First-principles data

According to r²SCAN, cubic MnRhPdGa [F-43m] (remark: doubtful: the cell is unstable against strain in DFT) has a shear modulus (VRH average) of 36.07 GPa, an E_VRH of 101.3 GPa, an elastic tensor component C11 of 183.5 GPa, an elastic tensor component C12 of 173.6 GPa, an elastic tensor component C44 of 97.83 GPa and a Poisson's ratio (Voigt–Reuss–Hill average) of 0.405. According to r²SCAN, tetragonal BeHg3Te4 [I-42m] has a shear modulus (VRH average) of 18.22 GPa, an E_VRH of 48.07 GPa, an elastic tensor component C11 of 59.91 GPa, an elastic tensor component C12 of 36.68 GPa and an elastic tensor component C13 of 36.77 GPa. According to SevenNet-0 (machine-learned potential), orthorhombic MnRhNiGa [Pmmm] has a shear modulus (VRH average) of 38.60 GPa, an E_VRH of 106.0 GPa, a Poisson's ratio (Voigt–Reuss–Hill average) of 0.373, a longitudinal sound velocity vl (polycrystalline) of 4.629 km/s, a speed of sound (shear waves, polycrystal) of 2.083 km/s and a Debye temperature from elastic constants of 294.8 K. According to rVV10, orthorhombic CrI2 has a shear modulus (VRH average) of 9.97 GPa, an E_VRH of 25.45 GPa, a maximum local spin moment of 3.766 Bohr magnetons and a Poisson's ratio (Voigt–Reuss–Hill average) of 0.276. When CrI2 (Cmc21) is measured, the ordered moment is 2.95 μB (for Cr, 8 K, time-of-flight neutron powder diffraction).